formula	symmetry	theory	bulk modulus B [GPa]	measured
GdB6	Pm-3m, cubic	r²SCAN+rVV10	181	bulk modulus = 190 GPa (single crystal, 298 K, X-ray compression)
ferroelectric LiNbO3	-	vdW-DF3-opt2	117	bulk modulus = 117.38 GPa (trigonal, single crystal, 298 K, Hill average of single-crystal constants, adiabatic, ultrasonic pulse)
rock-salt RbF	-	optB88-vdW	31	bulk modulus = 26.2 GPa
periclase (MgO)	-	r²SCAN	170	bulk modulus = 160 GPa (periclase, isothermal)
almandine garnet Fe3Al2Si3O12	-	HSEsol	187	bulk modulus = 177.9 GPa (almandine)
WB4	P6_3/mmc, hexagonal	AM05	311	WB4 (hexagonal hP10, P63/mmc): bulk modulus = 262.5 GPa (single crystal, 295 K, single-crystal X-ray diffraction under pressure to 54 GPa)
LiIn	Fd-3m	optB86b-vdW	35	bulk modulus = 39 GPa (NaTl type)
LiYF4	I4_1/a, tetragonal	r²SCAN+rVV10	91	bulk modulus = 80 GPa (equation-of-state fit to experimental data)
famatinite-type Cu3SbSe4	-	vdW-DF-cx	66	-
θ-CuAl2	I4/mcm, tetragonal	GGA-PBE	100	bulk modulus = 117 GPa (powder, equation of state fit)
Ta4AlC3	P63/mmc	optB86b-vdW	243	bulk modulus = 261 GPa (powder, anvil cell compression)
sapphire (Al2O3)	-	B3LYP	248	bulk modulus = 239 GPa (powder, X-ray diffraction under hydrostatic compression)